Calculated properties

With SevenNet-l3i5 (machine-learned potential), we obtain for NiCoBa2Se4 (P4mm) a second-order elastic constant C44 of 8.79 GPa, a Hill-averaged Poisson ratio of 0.345, a longitudinal sound speed in the polycrystalline material of 3.405 km/s, a polycrystalline shear wave velocity of 1.657 km/s and an elastic Debye temperature θ_D of 190.3 K.
With Stillinger-Weber (force field), we obtain for Zn2Cd2S3Se (P3m1) a second-order elastic constant C44 of 29.57 GPa, a Hill-averaged Poisson ratio of 0.303, a longitudinal sound speed in the polycrystalline material of 5.038 km/s, a polycrystalline shear wave velocity of 2.680 km/s and an elastic Debye temperature θ_D of 314.8 K.
With PET-MAD-S 1.6 (machine-learned potential), we obtain for InGaNAs (P3m1) a second-order elastic constant C44 of 34.15 GPa.
Calculations on NiLuP (F-43m) with DFT-PBEsol yield a second-order elastic constant C44 of 48.43 GPa, a Hill-averaged Poisson ratio of 0.314, a longitudinal sound speed in the polycrystalline material of 4.776 km/s, a polycrystalline shear wave velocity of 2.485 km/s and an elastic Debye temperature θ_D of 327.3 K.
With PET-OMat-S (machine-learned potential), we obtain for CrTa2C2 (R-3m) a second-order elastic constant C44 of 122.7 GPa, a Hill-averaged Poisson ratio of 0.264, a longitudinal sound speed in the polycrystalline material of 5.692 km/s, a polycrystalline shear wave velocity of 3.222 km/s and an elastic Debye temperature θ_D of 467.4 K.
Experiment gives SnO2 (P42/mnm) a Poisson's ratio of 0.29 (single crystal, Voigt-Reuss-Hill average of ultrasonic elastic constants), a longitudinal speed of sound of 7.046 km/s (single crystal, Voigt-Reuss-Hill average of ultrasonic elastic constants) and a Debye temperature of 570 K. Experiment gives SnO2 (cassiterite, P42/mnm) a transverse speed of sound of 3.4 km/s. Calculations on stannic oxide (SnO2) (P3221) with MACE-MPA-0 (machine-learned potential) yield a second-order elastic constant C44 of 5.05 GPa, a Hill-averaged Poisson ratio of 0.176, a longitudinal sound speed in the polycrystalline material of 1.607 km/s, a polycrystalline shear wave velocity of 1.008 km/s and an elastic Debye temperature θ_D of 123.1 K.
Calculations on Mg5S4Se (R3m) with PET-OMAD-S (machine-learned potential) yield a second-order elastic constant C44 of 13.59 GPa.
With PET-MAD-S 1.6 (machine-learned potential), we obtain for Ca2Y2CP2 (P-6m2) a second-order elastic constant C44 of 20.09 GPa.
Calculations on TaHfC2 (P4/mmm) (cell parameters taken from VTaC2) with SevenNet-l3i5 (machine-learned potential) yield a second-order elastic constant C44 of 156.6 GPa.
Calculations on Al2SeS (R3m) with PET-OMat-S+D3(BJ) (machine-learned potential) yield a second-order elastic constant C44 of 10.19 GPa.
With PET-OMat-S (machine-learned potential), we obtain for Sn3Ge3N8 (R3) a second-order elastic constant C44 of 51.53 GPa, a Hill-averaged Poisson ratio of 0.300, a H_V (empirical estimate) of 8.495 GPa, a longitudinal sound speed in the polycrystalline material of 5.731 km/s, a polycrystalline shear wave velocity of 3.064 km/s and an elastic Debye temperature θ_D of 427.1 K.
With MACE-MPA-0+D3(BJ) (machine-learned potential), we obtain for In3GaAs2Bi2 (P-4m2) (cell parameters taken from In3GaAs2Sb2) a second-order elastic constant C44 of 22.78 GPa, a Hill-averaged Poisson ratio of 0.397, a longitudinal sound speed in the polycrystalline material of 3.482 km/s, a polycrystalline shear wave velocity of 1.438 km/s and an elastic Debye temperature θ_D of 155.5 K.
With MACE-MPA-0+D3(BJ) (machine-learned potential), we obtain for AlInO3 (R32) a second-order elastic constant C44 of 84.20 GPa, a Hill-averaged Poisson ratio of 0.300, a longitudinal sound speed in the polycrystalline material of 7.283 km/s, a polycrystalline shear wave velocity of 3.892 km/s and an elastic Debye temperature θ_D of 588.3 K.
With PET-OMAD-S (machine-learned potential), we obtain for GaInSb2 (P3m1) a second-order elastic constant C44 of 18.67 GPa, a Hill-averaged Poisson ratio of 0.292, a H_V (empirical estimate) of 3.201 GPa, a longitudinal sound speed in the polycrystalline material of 3.577 km/s, a polycrystalline shear wave velocity of 1.940 km/s and an elastic Debye temperature θ_D of 204.0 K.
With PET-OMat-S (machine-learned potential), we obtain for CoAgCu2 (R-3m) a second-order elastic constant C44 of 35.75 GPa, a Hill-averaged Poisson ratio of 0.350, a longitudinal sound speed in the polycrystalline material of 4.545 km/s, a polycrystalline shear wave velocity of 2.185 km/s and an elastic Debye temperature θ_D of 309.2 K.
With DFT-r2SCAN, we obtain for PbTlBr3 (Pm-3m) (cell parameters taken from KPbBr3) a second-order elastic constant C44 of 2.78 GPa and a Hill-averaged Poisson ratio of 0.342.
Calculations on CdHgSTe (P3m1) with MACE-MPA-0 (machine-learned potential) yield a second-order elastic constant C44 of 11.77 GPa.
Calculations on AlTlPAs (R3m) with PET-OMat-S (machine-learned potential) yield a second-order elastic constant C44 of 25.09 GPa, a Hill-averaged Poisson ratio of 0.287, a longitudinal sound speed in the polycrystalline material of 4.125 km/s, a polycrystalline shear wave velocity of 2.253 km/s and an elastic Debye temperature θ_D of 253.2 K.
Calculations on WNb6C2As5 (P3m1) with PET-OMAD-S (machine-learned potential) yield a second-order elastic constant C44 of 142.4 GPa.
With PET-OMat-S+D3(BJ) (machine-learned potential), we obtain for HfFe2BaO6 (R3) a second-order elastic constant C44 of 45.13 GPa, a Hill-averaged Poisson ratio of 0.295, a longitudinal sound speed in the polycrystalline material of 5.511 km/s, a polycrystalline shear wave velocity of 2.972 km/s and an elastic Debye temperature θ_D of 424.5 K.
With MACE-MPA-0 (machine-learned potential), we obtain for NiCoMn2 (P4/mmm) a second-order elastic constant C44 of 127.4 GPa, a Hill-averaged Poisson ratio of 0.281, a longitudinal sound speed in the polycrystalline material of 5.941 km/s, a polycrystalline shear wave velocity of 3.280 km/s and an elastic Debye temperature θ_D of 471.8 K.
Calculations on cubic perovskite PbKCl3 with vdW-DF-cx yield a second-order elastic constant C44 of 2.89 GPa and a Hill-averaged Poisson ratio of 0.356.
As measured, Mg3Bi2 (P-3m1) has a longitudinal speed of sound of 3.12 km/s (polycrystal, resonant ultrasound spectroscopy), a transverse speed of sound of 1.522 km/s (polycrystal, resonant ultrasound spectroscopy) and a Debye temperature of 175 K (single crystal, calorimetric, T^3 term of low-temperature heat capacity). Calculations on trigonal magnesium bismuthide with BLYP+D3(BJ) yield a second-order elastic constant C44 of 20.66 GPa, a Hill-averaged Poisson ratio of 0.298, a longitudinal sound speed in the polycrystalline material of 3.397 km/s, a polycrystalline shear wave velocity of 1.822 km/s and an elastic Debye temperature θ_D of 202.3 K.
Calculations on AlGa3In3As7 (R3m) with PET-MAD-S 1.6+D3(BJ) (machine-learned potential) yield a second-order elastic constant C44 of 29.29 GPa, a Hill-averaged Poisson ratio of 0.276, a H_V (empirical estimate) of 4.910 GPa, a longitudinal sound speed in the polycrystalline material of 4.463 km/s, a polycrystalline shear wave velocity of 2.483 km/s and an elastic Debye temperature θ_D of 282.1 K.